Simulation summary

We ran hybrid DFT (HSE06) on In3GaAs4 (space group Pmm2) and found that its calculated widest gap near the Fermi level is 0.480 eV and its calculated gap between filled and empty levels is 0.480 eV. Experimentally, In0.75Ga0.25As (alloy, F-43m) has a band gap of 0.57 eV (12 K, band-to-band photoluminescence peak).
We ran hybrid DFT (HSE06) on Ge_Si in Cu2SiTe3 (space group Fdd2) (1/4 substitution) and found that its calculated widest gap near the Fermi level is 0.493 eV and its calculated gap between filled and empty levels is 0.493 eV.